First-principles data

- Tl3RbCs2I6 (space group C2/m): r2SCAN+rVV10 volume 47.7 Å³ per atom
- Ni4Pd2Pt3 (space group C2/m): r²SCAN nearest neighbours (Ni–Pd) 2.56 Å, nearest neighbours (Ni–Pt) 2.59 Å
- CrTeSe (space group P21/m): r2SCAN+rVV10 (remark: metallic, and in good metals electrons carry most of the heat) bulk over shear modulus 2.54, longitudinal sound speed 3.20 km/s, transverse sound speed 1.63 km/s, mean sound speed 1.82 km/s, Debye temperature 190 K, minimum lattice thermal conductivity 0.44 W/(m K)
- AuK5As2 (space group P63/mmc): r2SCAN+rVV10 (remark: elastically unstable) elastic constant (C11) 36.1 GPa, elastic constant (C12) 16.2 GPa, elastic constant (C13) 6.5 GPa, elastic constant (C33) 53.5 GPa, elastic constant (C44) -1.2 GPa
- PtMnS4 (space group C2/m): r2SCAN+rVV10 electron mass (at 6° from c) 0.65 m_e, electron mass (along b) 0.86 m_e, electron mass (at 6° from the normal to the bc plane) 1.8 m_e
- C2H8ONI (space group P-1): r2SCAN+rVV10 volume 10.2 Å³ per atom; vs measured: volume 10.55 Å³/atom (150 K, diffraction)
- SnInBa (space group P3m1): r²SCAN permittivity at 633 nm (ε1) 2.1, permittivity at 633 nm (ε2) 16
- ULiCsSe3 (space group Cmcm): r2SCAN+rVV10 distance to the next valence band of its spin 0.00 eV